| crystal | space group | method | bulk elastic modulus [GPa] | experimental value |
|---|---|---|---|---|
| tetragonal Ta2LaNaO7 | I-4m2, #119 | DFT-r2SCAN | 92 | - |
| monoclinic NiLaTeO6 | C2, #5 | DFT-r2SCAN | 144 | - |
| Sc2OsPt | Fm-3m | r2SCAN+rVV10 | 175 | - |
| half-Heusler PdYSb | F-43m, #216 | DFT-r2SCAN | 96 | - |
| HfZrC | Imma | DFT-r2SCAN | 142 | - |
| tavorite LiVPO4F | - | r2SCAN+U | 88 | - |
| orthorhombic InLaO3 | Pnma, #62 | r2SCAN+rVV10 | 164 | - |
| tetragonal In4Pd2Na | P4/mmm, #123 | DFT-r2SCAN | 73 | - |
| rhombohedral AgAs3 | R-3m, #166 | r2SCAN+rVV10 | 90 | - |
| tetragonal Ge3P4 | I-42m, #121 | DFT-r2SCAN | 58 | - |
| tetragonal Ag2SrO2 | I4_1/amd, #141 | DFT-r2SCAN | 75 | - |
| rhombohedral AlGaAsP | R3m, #160 | DFT-r2SCAN | 82 | - |
| La2MgAl3 | R-3m | DFT-r2SCAN | 61 | - |
| orthorhombic C4N6 | Cmce, #64 | DFT-r2SCAN | 6 | - |
| DyFe2Al | P-3m1 | DFT-r2SCAN | 100 | - |
| Ga3Te | R-3m | DFT-PBEsol | 50 | - |
| hexagonal SnPdPr | P-62m, #189 | DFT-r2SCAN | 93 | - |
| rhombohedral Ti8O13 | R-3, #148 | r2SCAN+rVV10 | 182 | - |
| tetragonal Hg4MgTe5 | I-4, #82 | DFT-r2SCAN | 39 | - |
| rhombohedral ZrHf4N5 | R3m, #160 | DFT-r2SCAN | 271 | - |
| tetragonal HfSiTe | P4/nmm, #129 | r2SCAN+rVV10 | 54 | - |
| tetragonal CuBiOSe | P4/nmm, #129 | DFT-r2SCAN | 86 | bulk modulus 83 GPa (powder, synchrotron XRD in diamond anvil cell) |
| tetragonal ZnCN2 | I-4m2, #119 | r2SCAN+rVV10 | 94 | - |
| monoclinic Sn4Bi2Se7 | C2/m, #12 | r2SCAN+rVV10 | 38 | - |
| orthorhombic CuRhB | Fdd2, #43 | DFT-r2SCAN | 200 | - |
| trigonal NiNaIO6 | P312, #149 | r2SCAN+U+rVV10 | 76 | - |
| cubic Pd7Mo | Fm-3m, #225 | DFT-r2SCAN | 197 | - |
| cubic Cr2AgSe4 | Fd-3m, #227 | DFT-r2SCAN | 72 | - |
| ZrTaC2 | R-3m | DFT-r2SCAN | 284 | - |
| monoclinic Bi2AsS2 | C2/m, #12 | r2SCAN+rVV10 | 38 | - |
| monoclinic Ti2MnS6 | C2/m, #12 | r2SCAN+rVV10 | 38 | - |
| monoclinic Hf3Cs2Se6 | C2/m, #12 | r2SCAN+rVV10 | 43 | - |